hybrid DFT (HSE06) run on TiBi2AlO6 in R3 finished: volume = 12 Å³ per atom
SevenNet-l3i5 (machine-learned potential) run on iron iridium silicide Fe5IrSi2 in P-4m2, No. 115 finished: volume = 11 Å³ per atom
r2SCAN+D3(BJ) run on AsS2 in P-3m1, No. 164 finished: volume = 20 Å³ per atom
EAM (force field) run on intermetallic Ta6AgAu in P4/mmm, No. 123 finished: volume = 18 Å³ per atom
DFT (PBEsol) run on silver oxide Ag2O in P4_2/mnm, No. 136 finished: volume = 15 Å³ per atom [measured: Ag2O (Pn-3m): volume = 17.50 Å³/atom (diffraction)]
GAM run on kesterite-type SnZnCu2Se4 finished: volume = 26 Å³ per atom [measured: SnZnCu2Se4 (I-42m): volume = 22.93 Å³/atom (diffraction)]
hybrid DFT (HSE06) run on intermetallic ZrTiV3Ni in R3m, No. 160 finished: volume = 15 Å³ per atom
DFT (PBEsol) run on Al2Ga4AsSb5 in C2, No. 5 finished: volume = 28 Å³ per atom
MACE-MPA-0 (machine-learned potential) run on intermetallic TaIrCo4 in F-43m, No. 216 finished: volume = 12 Å³ per atom
DFT (PBEsol) run on SrB2PtO6 in R-3, No. 148, under biaxial strain of -1.2% in the (0001) plane finished: volume = 11 Å³ per atom
MACE-MPA-0 (machine-learned potential) run on indium tin phosphide In2SnP in P6_3/mmc, No. 194 finished: volume = 25 Å³ per atom
PET-MAD-S 1.6 (machine-learned potential) run on barium calcium phosphide BaCaP in P4/nmm, No. 129 finished: volume = 30 Å³ per atom
MACE-MPA-0 (machine-learned potential) run on YInOSe2 in P4/nmm finished: volume = 22 Å³ per atom
DFT (r2SCAN) run on Cs2PbTe2 in Ibam, +1.2% biaxial strain in the (001) plane finished: volume = 52 Å³ per atom
GAM run on La2MgSiSe6 in R-3, No. 148 finished: volume = 26 Å³ per atom
DFT (r2SCAN) run on cadmium magnesium telluride Cd5Mg2Te7 in R3m, No. 160, ε_[0001] = -0.8%, uniaxial finished: volume = 35 Å³ per atom
mBEEF run on RbNaPo in P4/nmm finished: volume = 40 Å³ per atom
hybrid DFT (HSE06) run on Mg2PbSnSe2Te2 in P3m1, No. 156, under biaxial strain of -3% in the (0001) plane finished: volume = 31 Å³ per atom
r2SCAN+D3(BJ) run on C12H4Cl4S4 in P2_1/c, No. 14, under an applied pressure of 3 GPa finished: volume = 13 Å³ per atom [measured: C12H4Cl4S4 (P21/c) at ambient pressure: volume = 14.94 Å³/atom (123 K, diffraction)]
hybrid DFT (HSE06) run on In3N2P in Cmc2_1, No. 36 finished: volume = 18 Å³ per atom
PET-MAD-S 1.6 (machine-learned potential) run on Mg2ZnSe2Te in Cmc21 finished: volume = 27 Å³ per atom
MACE-MPA-0 (machine-learned potential) run on uranium palladium germanide UPd2Ge2 in I4/mmm, No. 139 finished: volume = 18 Å³ per atom
DFT (r2SCAN) run on K2CsAsO4 in I-42m, No. 121, ε_[110] = +0.5%, uniaxial finished: volume = 20 Å³ per atom
DFT (LDA) run on niobium tin platinum sulfide NbSnPt2S8 in P2/m, No. 10 (remark: doubtful: it relaxed to a cell whose proportions differ from the given one's by over 8%) finished: volume = 18 Å³ per atom
SOGGA run on intermetallic TiCuPt3Al in Amm2, No. 38 finished: volume = 14 Å³ per atom
DFT (r2SCAN) run on HgAg2GeSOTe2 in P1, No. 1, under biaxial strain of +1% in the (001) plane (remark: doubtful: it relaxed to a cell whose proportions differ from the given one's by over 8%) finished: volume = 25 Å³ per atom
hybrid DFT (HSE06) run on palladium germanide PdGe in F-43m, No. 216 finished: volume = 22 Å³ per atom [measured: PdGe (Pnma): volume = 15.75 Å³/atom (diffraction)]
PET-MAD-S 1.6 (machine-learned potential) run on Ga4In3BSb8 in P3m1, No. 156, ε_[11-20] = +1.2%, uniaxial finished: volume = 30 Å³ per atom
DFT (PBEsol) run on cesium mercury gallium fluoride CsHgGaF6 in P312, No. 149 finished: volume = 20 Å³ per atom
hybrid DFT (HSE06) run on iridium ruthenium oxide Ir3RuO8 in Immm, No. 71, ε_[100] = +2%, uniaxial finished: volume = 10 Å³ per atom
PET-OMat-S (machine-learned potential) run on intermetallic FeCo2Ga4 in I4/mmm, No. 139 finished: volume = 13 Å³ per atom
HSE12 run on magnesium cadmium selenide Mg3Cd4Se7 in R3m, No. 160 finished: volume = 28 Å³ per atom